Computed values

WFeSi in Ama2 / r²SCAN / bulk modulus K: 276 GPa
YAg2O4 in C2/c / r²SCAN / bulk modulus K: 151 GPa
ScFe4Ga8 in I4/mmm / r²SCAN / bulk modulus K: 106 GPa
ScV2Pd4Sb4 in I-42m / r²SCAN / bulk modulus K: 100 GPa
chromium dinitride in P-6m2 / r²SCAN / bulk modulus K: 347 GPa; vs expt.: CrN2 (P63/mmc): bulk modulus = 286 GPa (in situ high-pressure X-ray diffraction)
V3PdSb4 in Cmcm / r²SCAN / bulk modulus K: 94 GPa
NaNiMn12Fe3W6O36 in P1 / r²SCAN+U / bulk modulus K: 142 GPa
vanadium(IV) oxide in Pbca / r²SCAN+U / bulk modulus K: 215 GPa; vs expt.: VO2 (monoclinic M1, P21/c): bulk modulus = 194 GPa (single crystal, 300 K, single-crystal XRD equation of state)